PET-OMat-S (machine-learned potential) predicts that ordered Hf<sub>0.25</sub>Zr<sub>0.75</sub>N [Pm-3m] has a mean atomic volume of 12.0 Å³ per atom. AM05 gives CuAgZr<sub>2</sub> [P4/mmm] a DOS within ~0.2 eV of E<sub>F</sub> of 0.913 states/eV per atom and a mean magnitude of the group velocity on the Fermi surface of 4.462 10⁵ m/s. SOGGA gives Al<sub>3</sub>InP<sub>3</sub>Sb [Amm2] (remark: without LO-TO splitting) a highest phonon wavenumber at q = 0 (without LO–TO splitting) of 401 cm⁻¹. hybrid DFT (HSE06) gives BeMg<sub>3</sub>Te<sub>4</sub> [P-43m] (remark: doubtful: it includes the strain energy of another functional's geometry) an energy relative to the composition-weighted average of BeTe and MgTe in their F-43m forms of 41.18 meV per atom. rigid-ion Morse (force field) gives inverse spinel dizinc stannate [Imma] a mean atomic volume of 11.3 Å³ per atom. r2SCAN+rVV10+SOC gives Nb2B [R-3m] (on the lattice of Zr2B) a DOS within ~0.2 eV of E<sub>F</sub> of 1.118 states/eV per atom. DFT-LDA gives CClN [Pmmn] a mean atomic volume of 17.3 Å³ per atom. When it is measured, the volume is 21.63 Å³/atom (diffraction). OFR2 predicts that zinc-blende aluminium phosphide has a theoretical direct gap E<sub>g</sub>,dir of 3.445 eV. Measurements on AlP (F-43m) find a smallest direct gap of 3.63 eV (zincblende, 4 K, optical).